DFT results

| crystal | space group | case | method | remark | formation energy [eV per atom] | expt. |
|---|---|---|---|---|---|---|
| palladium silicide | Fm-3m, #225 | - | GGA-PBE | - | -0.61 | Pd2Si (P-62m): formation enthalpy = -240.2 kJ/mol |
| C1 O4 Si1 | F-43m, #216 | - | GGA-PBEsol | doubtful: it includes the strain energy of another functional's geometry | -1.69 | - |
| AgF2 | P42/mnm | - | DFT-LDA | doubtful: it includes the strain energy of another functional's geometry | -1.19 | AgF2 (Pbca): formation enthalpy = -360.1 kJ/mol (at 298 K, from a thermochemical table) |
| Al2 La1 O6 Y1 | P-3m1, #164 | - | MACE-MPA-0+D3(BJ) (machine-learned potential) | - | -3.36 | - |
| Al4SbN3 | Cm | - | GGA-PBEsol | - | -0.71 | - |
| Cl1 In2 P1 | R3m, #160 | - | PET-OMAD-S+D3(BJ) (machine-learned potential) | - | -0.20 | - |
| Li8Te3O | Pm-3m | - | r²SCAN | - | -1.21 | - |
| As1 In3 P2 | C2221, #20 | - | GGA-PBE | - | -0.25 | - |
| ordered In0.5Al0.5Sb0.5As0.5 | Pmm2, #25 | - | WC | doubtful: it includes the strain energy of another functional's geometry | -0.18 | - |
| Sc2InGaO6 | R3 | R3 order with 12% unlike pairs | GGA-PBEsol | doubtful: it includes the strain energy of another functional's geometry | -2.71 | - |
| ordered In0.5Ga0.5P0.5Sb0.5 | Pmm2, #25 | - | GGA-PBEsol | - | -0.13 | - |
| Ir1 Mo1 | P-3m1, #164 | - | rSCAN | - | 0.11 | - |
| Li2MgSb2O7 | I4/mmm | - | GGA-PBE | - | -1.66 | - |
| Ge2BiSbTe5 | R3m | - | DFT-LDA | doubtful: it includes the strain energy of another functional's geometry | -0.10 | - |
| Hf2 Se8 Sn1 Zr1 | P2/m, #10 | - | vdW-DF-C09 | - | -1.12 | - |
| zinc metastannate | C2/m, #12 | - | GGA-PBEsol | doubtful: it includes the strain energy of another functional's geometry | -1.50 | - |